In6Te7 (space group P2_1/m, No. 11), at 4 GPa | PBEsol0 | calculated E_gap 0.0 eV
K2MgC2O6 (space group R-3m, No. 166) | DFT-PBEsol | mean atomic volume 12 Å³/atom
cubic BAs (space group F-43m, No. 216), applied [110]–[001] shear of +3.38% | GFN1-xTB (tight binding) (remark: doubtful) | CBM effective mass 0.35 m_0
KZnP (space group P6_3/mmc, No. 194), +1% biaxial strain parallel to (0001) | DFT-r2SCAN | E_strain 1.907 meV/atom | mean in-plane stress (negative in compression) 1.511 GPa
Pd2GaAl3 (space group Fmm2) | DFT-PBEsol | E_f -0.5 eV atom⁻¹
ilmenite NiTiO3, -1.2% biaxial strain parallel to (0001) | PET-OMat-S (machine-learned potential) | mean atomic volume 10 Å³/atom; vs measured: unstrained NiTiO3 (R-3): volume 10.11 Å³/atom (diffraction)
Fe2Co3Pt3 (space group R-3m, No. 166) | DFT-PBEsol | theoretical density 14.34 g/cm3 | mean nearest-neighbor separation 2.427 Å | a 4.157 Å | cell parameter along the c axis 20.29 Å | Pt-site bond length averaged over the 14 nearest neighbours 2.710 Å
YScAlN3 (space group Imm2, No. 44), at 4 GPa | DFT-PBEsol (remark: doubtful) | CBM effective mass 0.27 m_0